First-principles data

Nb3Ta8 (space group C2/m) by vdW-DF3-opt2 => DOS near E_F (about ±0.4 eV) 1.375 states/eV per atom
NbAu (space group P4/mmm) by PET-OMat-S (machine-learned potential) => formation energy from the elements -0.1 eV per atom
Sr5Ag (space group P4/mmm) by r²SCAN+SOC => DOS near E_F (about ±0.2 eV) 1.073 states/eV per atom
36H-silicon carbide (space group P3m1), +1.5% [0001] uniaxial strain by r²SCAN+D4 => cell volume per atom 10 Å³ per atom; vs experiment: unstrained SiC (P3m1): volume = 10.33 Å³/atom (diffraction)
SnHgSeTe (space group P6_3mc) by LC-ωPBE => calculated band-gap energy 4.0 eV
NiVSi (space group P-62m) by AM05 (remark: not the ground state) => DOS near E_F (about ±0.2 eV) 1.042 states/eV per atom, spin polarization near the Fermi level 10.45 %, largest on-site spin moment 0.242 Bohr magnetons
Sr2SnO2S2 (space group C2/m) by HSE12s => calculated band-gap energy 3.6 eV
Pd7W (space group I4/mmm), under 6 GPa by r2SCAN => DOS near E_F (about ±0.2 eV) 0.676 states/eV per atom
HfNiSi2 (space group Cmcm) by MACE-MPA-0 (machine-learned potential) => lowest optical-branch frequency at the BZ center (negative for an imaginary mode) 84.05 cm-1
ordered GaSe0.625S0.375 (space group P3m1), under 2 GPa by r²SCAN+D4 => cell volume per atom 22 Å³ per atom
Ba4Pt (space group Pm-3m), +1.5% biaxial strain in the (001) plane by optB88-vdW => DOS near E_F (about ±0.2 eV) 0.788 states/eV per atom
W2CdSrO8 (space group I-4) by HSE06 => cell volume per atom 14 Å³ per atom
Sr4N2BrI (space group R-3m) by PBEsol => cell volume per atom 25 Å³ per atom
MgNa2Cl2Br2 (space group Cmmm) by vdW-DF2 => modulus of rigidity (Hill average) 12.01 GPa, VRH-averaged elastic modulus E 30.13 GPa, Hill-averaged Poisson ratio 0.254, longitudinal wave speed c_L in a polycrystal 3.677 km s⁻¹, transverse sound velocity v_t of the polycrystalline aggregate 2.111 km s⁻¹
Ca4CdSn2 (space group R-3m) by HSE06 => calculated band-gap energy 0.0 eV
niobium pentaiodide (NbI5) (space group P-1) by HSE06+D3(BJ) => calculated band-gap energy 1.4 eV; vs experiment: NbI5 (phase not stated): band gap = 1.0 eV